DFT results

tetragonal LaOBiS2, +0.75% uniaxial strain along [110] by HSE06@PBE => calculated direct gap E_g,dir 1.276 eV [experimental value: unstrained LaOBiS2 (layered BiS2-type, P4/nmm): band gap = 1.1 eV (ceramic, 300 K, ultraviolet photoemission)]
orthorhombic TiSn3O8 (space group Fmm2, No. 42), at 3 GPa by DFT-PBEsol => calculated direct gap E_g,dir 2.758 eV
orthorhombic RuAsP (space group Pmn21, No. 31), -2.25% uniaxial strain along [001], other dimensions held by DFT-r2SCAN => calculated direct gap E_g,dir 1.025 eV
Ruddlesden-Popper Sr2ZrO4 (space group I4/mmm, No. 139), +1% uniaxial strain along [110], other dimensions held by HSE06@PBE => calculated direct gap E_g,dir 5.287 eV